Q: What does r²SCAN give for the barium scandium cobalt oxide BaScCo2O5 (P4/nmm)?
A: The maximum spin magnetic moment on a single atom is 2.780 μB.

Task: estimate the HSE06@PBE result for the indium aluminum nitride InAlN2 (P3m1) (uniaxial strain ∥ [0001]: -1.5%).
Answer: computed Eg^dir 2.204 eV
In experiments on Al0.5In0.5N (alloy, wurtzite, P63mc), the optical gap is 2.56 eV (film, sputtered on sapphire, degenerate n-type 10^20-10^21 cm-3, Burstein-Moss shifted).

Q: What does PBE+U give for the sodium indium tungsten oxide NaInW2O8 (P2) (with the lattice vectors of CuInW2O8) (remark: doubtful)?
A: The harmonic average of the effective mass of holes over crystal directions is 2.627 m_0.

Task: estimate the GGA-PBE result for an atomically thin sheet of cobalt niobium sulfide CoNbS4 (remark: doubtful: the gap is so narrow that the bands may be crossed or inverted).
Answer: computed Eg^dir 0.018 eV

Q: What does PET-OMat-S (machine-learned potential) give for MgAgAs-type ErNiSb?
A: The atomic volume is 20.9 Å3/atom.
Experiment gives ErNiSb (F-43m) a volume of 20.55 Å³/atom (diffraction).

Q: What does GGA-PBE give for C4Ge2Nb3Si3 (P3m1) (under an applied pressure of 20 GPa)?
A: The atomic volume is 13.0 Å3/atom.

Q: What does GGA-PBEsol give for beta-Fe2O5P?
A: The maximum spin magnetic moment on a single atom is 3.699 μB.
Experiment gives Fe2O5P (Pnma) an ordered moment of 4.22 μB (for Fe, the larger of two iron sites, at 12.1 K).

Task: estimate the DFT-LDA result for an atomically thin sheet of thallium oxide Tl4O3.
Answer: E_vac − E_CBM 3.90 eV

Q: What does mBJ give for gamma-Li3O4P?
A: The me* is 0.69 m_0.

Task: estimate the GGA-PBEsol result for AsNa3S3 (R3c).
Answer: bulk modulus 24 GPa

Q: What does optB88-vdW give for Cu4SiCS6 (C2) (remark: doubtful: it includes the strain energy of another functional's geometry)?
A: The formation enthalpy is -0.21 eV/atom.

Task: estimate the GGA-PBEsol result for intermetallic TiNbRu2 (Fm-3m) (under an applied pressure of 5 GPa).
Answer: Fermi-surface average of vF 3.513 10⁵ m/s

Task: estimate the r²SCAN result for an atomically thin sheet of tin platinum selenide SnPtSe4.
Answer: E_vac − E_CBM 4.75 eV

Task: estimate the SevenNet-l3i5 (machine-learned potential) result for westerveldite (AsFe) (+0.75% isotropic strain within the (100) plane).
Answer: ΔE vs. the undeformed cell 0.402 meV atom⁻¹ and mean in-plane stress (negative in compression) 0.576 GPa

Task: estimate the GGA-PBE result for TiZrSi4 (Amm2) (remark: doubtful: it includes the strain energy of another functional's geometry).
Answer: formation enthalpy -0.59 eV/atom

Q: What does PET-OMAD-S (machine-learned potential) give for SSe2TeZn4 (C2/m)?
A: The wavenumber of the lowest-lying optical phonon at the Brillouin zone centre (negative if imaginary) is -39.94 cm^-1.

Task: estimate the r2SCAN+rVV10 result for the palladium selenide PdSe (P42/mmc).
Answer: atomic volume 21.6 Å3/atom
In the lab, PdSe (P42/mbc) shows a volume of 19.50 Å³/atom (153 K, diffraction).

Task: estimate the r²SCAN result for a sheet of Sb2S3 (+2.25% biaxial strain in its plane).
Answer: ionization potential 5.59 eV

Q: What does r²SCAN give for chalcopyrite As2CdSi?
A: The wavenumber of the lowest-lying optical phonon at the Brillouin zone centre (negative if imaginary) is 51.14 cm^-1.

Q: What does EAM (force field) give for intermetallic AgCu2Al (R-3m) (under an applied pressure of 4 GPa)?
A: The atomic volume is 14.0 Å3/atom.

Q: What does GGA-PBEsol give for CdGa3O12Sc3Zn2 (Cm) (uniaxial strain ∥ [010]: -1%)?
A: The atomic volume is 11.5 Å3/atom.

Q: What does GGA-PBEsol give for Ge3N8Zr3 (R3) (remark: doubtful)?
A: The harmonic average of the effective mass of holes over crystal directions is 2.455 m_0.

Task: estimate the GGA-PBEsol result for MoO6Te (P4mm) (remark: doubtful).
Answer: harmonic average of the effective mass of holes over crystal directions 1.548 m_0

Task: estimate the DFT-LDA result for CdCl2-type Cl2Ni.
Answer: maximum spin magnetic moment on a single atom 1.389 μB
In the lab, it shows an ordered moment of 2.11 μB (for Ni).

Task: estimate the GGA-PBEsol result for Al4PSb3 (P-43m) (+3% uniaxial deformation along [111], cell otherwise fixed).
Answer: mean nearest-neighbour (NN) spacing 2.540 Å, minimum first-shell coordination distance d_min of Al 2.458 Å and maximum distance from Al to its first-shell neighbors 2.697 Å

Task: estimate the rev-vdW-DF2 result for Cl2Li5PS4 (Amm2) (uniaxial strain ∥ [010]: +1.5%).
Answer: computed band gap Eg 2.58 eV

Q: What does MS2 give for the tantalum titanium silicide TaTiSi4 (Amm2)?
A: The computed band gap Eg is 0.00 eV.

Q: What does GGA-PBEsol give for HfOSe (F-43m)?
A: The formation enthalpy is -1.49 eV/atom.

Task: estimate the GGA-PBE result for the barium lead zirconium oxide BaPbZr2O6 (Pmm2) (uniaxial strain ∥ [100]: -1.2%).
Answer: maximum distance from O to its first-shell neighbors 2.265 Å and ⟨ε⊥⟩ 0.359 %

Q: What does GGA-PBE give for the lanthanum scandium yttrium oxide LaScY2O6 (P3m1)?
A: The me* is 1.44 m_0.

Task: estimate the AM05 result for Ba2Mn2OSb2 (P63/mmc) (-1% isotropic strain within the (0001) plane).
Answer: magnetic moment 1.36 μ_B/atom

Task: estimate the GGA-PBE result for Mo4Se3Te5 (Pm) (remark: doubtful: it includes the strain energy of another functional's geometry).
Answer: formation enthalpy -0.41 eV/atom